Simulation summary

rVV10 gives C4H12CdI2N4S4 (Fdd2) a cell volume per atom of 15.3 Å3/atom.
r2SCAN predicts that Al2MgN (P63/mmc) has a cell volume per atom of 13.2 Å3/atom.
r2SCAN predicts that Ga7AlP4Bi4 (R3m) has a cell volume per atom of 25.8 Å3/atom.
MACE-MPA-0 (machine-learned potential) predicts that VMo2Si3C6 (P3m1) has a cell volume per atom of 11.2 Å3/atom.
r2SCAN predicts that Ga5InN6 (P2/m) has a cell volume per atom of 10.0 Å3/atom.
PBEsol gives InPt4La (Cmmm) a cell volume per atom of 19.1 Å3/atom.
HSE06 gives InAl4As4Sb (R3m) (-0.5% biaxial strain in the (0001) plane) a cell volume per atom of 25.0 Å3/atom.
HSE06 gives L10 RhV a cell volume per atom of 13.2 Å3/atom. As measured, it has a volume of 13.58 Å³/atom (diffraction).
PET-MAD-S 1.6+D3(BJ) (machine-learned potential) predicts that C2Cl4N3P (Cmcm) (+1% biaxial strain parallel to (001)) has a cell volume per atom of 19.7 Å3/atom.
HSE06 gives Ga6NiEu (P4/mmm) a cell volume per atom of 18.2 Å3/atom.
PBEsol gives Cr3Ge (Fm-3m) (+1% biaxial strain parallel to (111)) a cell volume per atom of 12.1 Å3/atom.
PET-OMat-S (machine-learned potential) gives CrB3 (R-3m) a cell volume per atom of 7.5 Å3/atom.
GFN1-xTB (tight binding) predicts that In6GaN7 (R3) (-2.4% uniaxial strain along [1-100]) has a cell volume per atom of 16.5 Å3/atom.
MACE-MPA-0 (machine-learned potential) gives SnSr2S3 (C2/c) a cell volume per atom of 27.4 Å3/atom.
HSE12 gives aluminum nitride (AlN) (Fm-3m) (ε_[110] = -1%, uniaxial) a cell volume per atom of 8.1 Å3/atom. As measured, unstrained AlN (P63mc) has a volume of 10.43 Å³/atom (diffraction).
r2SCAN predicts that Co2IrRu3Ti2 (Pmm2) has a cell volume per atom of 13.5 Å3/atom.